First-principles data

With HSE, we obtain for GaScCaO4 (space group Pnma, no. 62) a heat of formation of -2.90 eV atom⁻¹.
Calculations on CuAgSb2Se4 (space group C2/c, no. 15) with r²SCAN yield a heat of formation of -0.24 eV atom⁻¹.
Calculations on SrC3Cl (space group P2_1/m, no. 11) with r²SCAN yield a heat of formation of -0.91 eV atom⁻¹.
With r²SCAN+rVV10, we obtain for SbSeS5 (space group P1, no. 1) a heat of formation of -0.01 eV atom⁻¹.
With r²SCAN, we obtain for SnGa2LiSb (space group P-4m2, no. 115) a heat of formation of -0.26 eV atom⁻¹.
Calculations on Hg3S2O7 (space group C2, no. 5) with rev-vdW-DF2 yield a heat of formation of -0.95 eV atom⁻¹.
Calculations on Co2NiCaO6 (space group Cmcm, no. 63) with r²SCAN+rVV10 yield a heat of formation of -1.74 eV atom⁻¹.
With r²SCAN, we obtain for PdLi4GeTe (space group R3m, no. 160) a heat of formation of -0.68 eV atom⁻¹.
In the lab, PtSi (Pnma) shows a formation enthalpy of -120 kJ/mol, or -0.62 eV/atom (298.15 K). With r²SCAN, we obtain for orthorhombic PtSi (space group Pnma) a heat of formation of -0.69 eV atom⁻¹.
With r²SCAN, we obtain for Al3Mn4Si5 (space group P4mm, no. 99) a heat of formation of -0.25 eV atom⁻¹.
With optB86b-vdW, we obtain for Ga2AuTe4 (space group R-3m, no. 166) a heat of formation of -0.11 eV atom⁻¹.
Calculations on Al2Ti5Si2N10 (space group P-3m1) with r²SCAN yield a heat of formation of -1.61 eV atom⁻¹.
With r²SCAN, we obtain for ZnAg5Pd6 (space group P4/mmm, no. 123) a heat of formation of -0.16 eV atom⁻¹.
With r²SCAN+U, we obtain for TiCuO3 (space group P-1, no. 2) a heat of formation of -2.27 eV atom⁻¹.
With r²SCAN, we obtain for Pt2MgY (space group P4/mmm, no. 123) a heat of formation of -1.07 eV atom⁻¹.
With r²SCAN, we obtain for CdPrCsS3 (space group Cmcm, no. 63) a heat of formation of -1.67 eV atom⁻¹.